According to HSE06, ordered Hg0.2Zn0.8S0.2Te0.8 (space group Cm) has a calculated bandgap of 0.68 eV. According to HSE06, AgMoZr6 (space group C2/m) has a calculated bandgap of 0.00 eV. According to PBEsol, the gamma-Ni3Mo(001) surface (film 13.2 angstroms in thickness) has a calculated bandgap of 0.00 eV. At the r2SCAN+rVV10 level, the (110) surface of NbNi2Al (space group P4/mmm) (5.9 Å film) shows a calculated bandgap of 0.00 eV. In experiments on bulk NbNi2Al (Fm-3m), the band gap is 0 eV (a metal, no gap). According to WC, the double perovskite CrCa2SbO6(010) surface (film 8.3 angstroms in thickness) has a calculated bandgap of 0.00 eV. At the vdW-DF3-opt2 level, the NaICl2(10-10) surface (space group P6_3/mmc) (film 7.6 angstroms in thickness) shows a calculated bandgap of 1.56 eV. At the GW (G0W0 from r2SCAN) level, Hg3AgSbO6 (space group R-3c) shows a calculated bandgap of 2.15 eV. At the LDA level, the GaBaGeH(11-20) surface (space group P3m1) (film 6.5 angstroms in thickness) (remark: doubtful: the gap is so narrow that the bands may be crossed or inverted) shows a calculated bandgap of 0.04 eV. At the PBEsol level, PdCrP (space group P-62m) shows a calculated bandgap of 0.00 eV. At the HSE06 level, the barium tungsten oxide(001) surface (space group P2_1/m) (film 7.3 angstroms in thickness) shows a calculated bandgap of 4.08 eV. At the MGGAC level, the (100) surface of YPd2Au8 (space group C2/m) (21.6 Å film) shows a calculated bandgap of 0.00 eV. At the HSE06 level, the ordered In0.5Ga0.25Al0.25Te(100) surface (space group I-42m) (film 16.6 angstroms in thickness) (remark: doubtful: the cells may differ in a second way, such as a distortion that only some of them made, so their differences needn't come from the stated change) shows a calculated bandgap of 0.66 eV. According to HSE12, Zn2HgS3 (space group Cmc2_1) has a calculated bandgap of 2.16 eV. At the PBEsol+D3(BJ) level, ordered CdSe0.25Te0.75 (space group Amm2) shows a calculated bandgap of 0.28 eV. According to PBEsol, the (110) surface of FeSi (space group Pm-3m) (9.7 Å film) has a calculated bandgap of 0.00 eV. In experiments on FeSi (cubic), the band gap is 0.06 eV (approximate, at or below 100 K; gap disappears on warming). According to N12, the CrCoP2(001) surface (space group P2_1/m) (film 5.8 angstroms in thickness) has a calculated bandgap of 0.00 eV. According to HSE06, the Ga2Au4Y3(010) surface (space group C2/m) (film 6.8 angstroms in thickness) has a calculated bandgap of 0.00 eV. According to r2SCAN, the Al2GaLa2Ge(11-20) surface (space group P-6m2) (film 4.3 angstroms in thickness) has a calculated bandgap of 0.00 eV. According to r2SCAN, the ordered Ga1.5Al0.5NP(11-20) surface (space group R3m) (film 8.8 angstroms in thickness) has a calculated bandgap of 0.79 eV. At the optB88-vdW level, ordered In0.25Ga0.25Al0.5P (space group I-42m) shows a calculated bandgap of 1.79 eV. According to DSH, Rh3InNa4Se8 (space group R-3m) has a calculated bandgap of 1.66 eV. According to r2SCAN, a thin (0001)-oriented layer of Ni3Ta (~13 Å thick) has a calculated bandgap of 0.00 eV. At the HSE06 level, a thin (11-20)-oriented layer of Ti3MgO6 (slab thickness of about 8 Å, indexed in the ordered cell, O atoms nearest the surface replaced with C) shows a calculated bandgap of 1.06 eV. At the HSE06 level, AgAsO2 (space group C2) shows a calculated bandgap of 3.62 eV.